Simulation summary

According to DFT-r2SCAN, NaTlCdF6 (space group Imm2, orthorhombic) has an atomic volume of 13.0 Å³ per atom.
At the DFT-r2SCAN level, La2B12H (space group I4/mmm, tetragonal) (no spin) shows an atomic volume of 9.8 Å³ per atom.
At the r²SCAN+D4 level, Ge2OS (space group P21) shows an atomic volume of 19.7 Å³ per atom.
According to DFT-r2SCAN, PtGa (space group P213) has an atomic volume of 14.9 Å³ per atom.
According to DFT-r2SCAN, Pt4BiAs4P2 (space group Cc, monoclinic) has an atomic volume of 18.7 Å³ per atom.
At the r²SCAN+rVV10 level, perovskite barium zirconium sulfide shows an atomic volume of 24.3 Å³ per atom.
At the optB86b-vdW level, Cu2GeI4 (space group C2/m, monoclinic) shows an atomic volume of 30.4 Å³ per atom.
At the r²SCAN+rVV10 level, LiAg2I3 (space group Imm2, orthorhombic) shows an atomic volume of 33.6 Å³ per atom.
At the DFT-PBE level, Cs2Ni3Sn5 (space group R-3m) shows an atomic volume of 35.9 Å³ per atom.
At the DFT-r2SCAN level, ErAl2Si2 (space group P-3m1, trigonal) shows an atomic volume of 19.6 Å³ per atom.
According to DFT-r2SCAN, Mo2AlB2 (space group P4/mbm, tetragonal) has an atomic volume of 10.8 Å³ per atom.
According to r²SCAN+rVV10, ThNi3Al2 (space group Cmmm, orthorhombic) has an atomic volume of 15.3 Å³ per atom.
At the r²SCAN+rVV10 level, In2ZrBr6 (space group I4/m, tetragonal) shows an atomic volume of 31.4 Å³ per atom.
According to r²SCAN+D4, AuOF (space group P212121, orthorhombic) has an atomic volume of 13.8 Å³ per atom.
According to DFT-r2SCAN, CaSiN2 (calcium silicon nitride) (space group Pna21, orthorhombic) has an atomic volume of 12.4 Å³ per atom. Experimentally, CaSiN2 (Pbca) has a volume of 12.11 Å³/atom (150 K, diffraction).
At the r²SCAN+rVV10 level, SrCN2 (strontium cyanamide) (space group I4/mcm, tetragonal) shows an atomic volume of 13.7 Å³ per atom. Experiment gives SrCN2 (R-3m) a volume of 17.12 Å³/atom (293 K, diffraction).
At the DFT-r2SCAN level, Zn3(AsO4)2 (zinc arsenate) (space group P21/c, monoclinic) shows an atomic volume of 13.2 Å³ per atom. In experiments on it, the volume is 13.25 Å³/atom (diffraction).
According to r²SCAN+rVV10, enargite-type copper thiophosphate has an atomic volume of 16.9 Å³ per atom. When Cu3PS4 (Pmn21) is measured, the volume is 17.52 Å³/atom (diffraction).
At the DFT-r2SCAN level, NpNi5 (space group P6/mmm, hexagonal) shows an atomic volume of 13.3 Å³ per atom.
According to r²SCAN+rVV10, ordered Cs0.5Na1.5U2MoO10 (space group P-1, triclinic) has an atomic volume of 15.8 Å³ per atom.
At the DFT-PBE level, LaRh (space group Cmcm, orthorhombic) shows an atomic volume of 23.9 Å³ per atom.
According to DFT-r2SCAN, Pt5InAs (space group P4/mmm, tetragonal) has an atomic volume of 16.4 Å³ per atom.
According to DFT-r2SCAN, Ca26AgS27 (space group I4/mmm) has an atomic volume of 23.0 Å³ per atom.
At the DFT-r2SCAN level, HoTcSi (space group Pnma, orthorhombic) shows an atomic volume of 17.9 Å³ per atom.